DFT results

trigonal GeInSb [P31] by r2SCAN+rVV10 → magnetic moment 0.0 μB/atom
monoclinic Ge3MoSr3V2 [P21/c] by r²SCAN (remark: the magnetic order is undecided) → magnetic moment 0.1 μB/atom
Mg4Ti3VN8 [R-3m] by r²SCAN → magnetic moment 0.0 μB/atom
Ti4Fe3Ir2Sb3 [R3m] by r²SCAN (remark: the magnetic order is undecided) → magnetic moment 0.3 μB/atom
hexagonal B6FeW2 [P63/mmc] by r²SCAN → magnetic moment 0.0 μB/atom
monoclinic BeGa2Mn9Ti6 [C2] by r²SCAN (remark: the magnetic order is undecided) → magnetic moment 0.4 μB/atom
monoclinic FeGeScSe5 [P21/m] by r2SCAN+rVV10 → magnetic moment 0.0 μB/atom
trigonal BeMgSe2 [P3m1] by r2SCAN+rVV10 → magnetic moment 0.0 μB/atom
orthorhombic Cu4La4O9 [Pmm2] by r2SCAN+U → magnetic moment 0.0 μB/atom
orthorhombic Bi2Cs2InNa [Ibam] by r²SCAN → magnetic moment 0.0 μB/atom
tetragonal La5OSi2Sn [I4/mcm] by r²SCAN → magnetic moment 0.0 μB/atom
orthorhombic O3Ti2 [Immm] by r²SCAN → magnetic moment 0.0 μB/atom
monoclinic perovskite BiMnO3 [C2/c] by r2SCAN+U → magnetic moment 0.8 μB/atom [experiment: saturation moment per atom 0.784 μB (monoclinic distorted perovskite, magnetization)]
tetragonal Au2ISb [I41/amd] by r2SCAN+rVV10 → magnetic moment 0.0 μB/atom
tetragonal AsCuInO5 [P42/m] by r2SCAN+rVV10 → magnetic moment 0.0 μB/atom
V5Se6 [P-31m] by r2SCAN+rVV10 → magnetic moment 0.0 μB/atom
orthorhombic NdNi2O6Sb [P212121] by r2SCAN+U+rVV10 (remark: 4f moments left out) → magnetic moment 0.0 μB/atom
tetragonal Nb2O6Ti [P42/mnm] by r2SCAN+U+rVV10 → magnetic moment 0.0 μB/atom
ClF3 [Cmc21] by rev-vdW-DF2 → magnetic moment 0.0 μB/atom
Ta3V [Pmm2] by r²SCAN (remark: the magnetic order is undecided) → magnetic moment 0.0 μB/atom
Bi2IrSe5 [P21/m] by r2SCAN+rVV10 → magnetic moment 0.0 μB/atom
In2SiO5 [Pnnm] by r²SCAN → magnetic moment 0.0 μB/atom
orthorhombic B2Be2Pt [Pmmn] by r²SCAN → magnetic moment 0.0 μB/atom
monoclinic Cu3HfO5 [P21/c] by r²SCAN → magnetic moment 0.0 μB/atom